formula; space group; system; method; result; measured
Os4Te3Se2S3; R3, No. 146; -; HSE06 hybrid DFT; calculated minimum direct band gap 0.90 eV; -
Ta2Zr2O9; Amm2, No. 38; temperature: 300; HSE06 hybrid DFT; BTE-predicted c-direction phonon thermal conductivity κph at room temperature in HSE06 10.22 W/(m·K); -
Rh4Al2O9; P321, No. 150; -; HSE06 hybrid DFT; calculated electronic band gap 3.11 eV; -
Ti3CaN4; R-3m, No. 166; -; r2SCAN meta-GGA; "lowest principal plasma energy 3.25 eV; second-largest principal plasma energy ħω_p as a fraction of the largest 1; flat-surface solar absorptance 48 %; light transmittance τv of a layer of thickness 200 nm under daylight illumination 3 %; plasmonic quality factor −ε1/ε2 at 555 nm 0.00; 555 nm reflectivity 16 %"; -
TiMoSi4; F222; spin-orbit: if heavy; r2SCAN meta-GGA; "ρph(300 K) along the best-conducting direction (r2SCAN, SOC-corrected where applicable) 22.32 micro-ohm cm; maximum-to-minimum directional resistivity ratio from r2SCAN with any spin-orbit coupling correction 1.29; electrical resistivity due to phonon scattering at 77 K in the Ziman approximation, using r2SCAN with any correction for spin-orbit interaction 2.04 micro-ohm cm; phonon-limited TCR at room temperature (r2SCAN, including any SOC correction) 0.415 % per K; Drude relaxation time at room temperature 18.2 fs; plasma energy ħω_p (r2SCAN) 3.22 eV"; -
Ca2CN2Cl2; C2/m, No. 12; -; r²SCANh; calculated electronic band gap 5.84 eV; -
AlSbO4; P2/c, No. 13; -; evGW0 from r²SCAN; smallest direct gap from eigenvalue self-consistent GW0 5.39 eV; -
Y2GeO5; Pnma; (210) surface; r2SCAN meta-GGA; specific surface energy 0.87 J/m2; -
M'-TaErO4; -; -; r2SCAN meta-GGA; V/N 12.0 Å^3/atom; volume 12.17 Å³/atom (diffraction)
InBiTe(101) slab; Pnma, No. 62; -; r²SCAN+rVV10; specific surface energy 0.51 J/m2; -
ZnLaPO; P4/nmm, No. 129; -; HSE06 hybrid DFT; calculated electronic band gap 1.48 eV; band gap 1.5 eV (approximate)
InLuS2; R-3m, No. 166; -; r²SCAN+rVV10; V/N 24.1 Å^3/atom; -
Al2Sc; P63/mmc, No. 194; -; r2SCAN meta-GGA; "density 3.05 g/cm^3; signed distance to the hull of all other phases (positive above) 6 meV atom⁻¹; cohesive energy per atom 4.26 eV atom⁻¹; D(EF) 0.56 per eV per atom"; Al2Sc (Fd-3m): density 3.017 g/cm³ (X-ray density)
HfGe2N4; P-3m1, No. 164; -; r²SCAN+rVV10; "density 7.59 g/cm^3; signed distance to the hull of all other phases (positive above) 64 meV atom⁻¹; cohesive energy per atom 5.59 eV atom⁻¹"; -
Be8BaAs2P4; Immm, No. 71; -; r²SCAN+rVV10; "modulus of rigidity 66 GPa; Young's modulus 158 GPa"; -
Hf2TaAl; Cmcm; (041) surface; r2SCAN meta-GGA; work function Φ 3.91 eV; -